When Cu2B6S3 (I4122, tetragonal) is calculated with r2SCANh, the formation energy is -0.30 eV per atom.
We ran r2SCAN+rVV10 on Ba2P2TeS5 (P-1) (remark: the crystal is unstable) and found that its ΔE_rxn for S(s) loss is 0.19 eV per S atom.
We ran HSE on barium calcium carbonate (BaCa(CO3)2) (R32, rhombohedral) and found that its volume per atom is 14.4 Å3/atom. When BaCa(CO3)2 (P21) is measured, the volume is 13.45 Å³/atom (diffraction).
When Ag2PbSiS4 (I-42m, tetragonal) is calculated with r2SCAN+rVV10, the density is 5.62 g/cm^3, the signed distance to the hull of all other phases (positive above) is 9 meV/atom and the cohesive energy E_c is 3.85 eV per atom.
We ran r²SCAN on RbLu(SeO4)2 (P-3m1) and found that its volume per atom is 18.2 Å3/atom.
We ran HSE on CsAs4O6F (C2/m) and found that its theoretical smallest direct band-gap energy E_g,dir is 4.36 eV.
When LiTlO2 (I41/amd) is calculated with a search for the first decomposition (r2SCAN), in part estimated by learned potentials (remark: the crystal is unstable), the decomposition energy per O2 released is 1.50 eV per molecule.
We ran r²SCAN on EuAg4Sb2 (R-3m, rhombohedral) and found that its density is 8.62 g/cm^3, its signed distance to the hull of all other phases (positive above) is 4 meV/atom, its cohesive energy E_c is 3.05 eV per atom and its density of states at the Fermi level is 0.24 per eV per atom.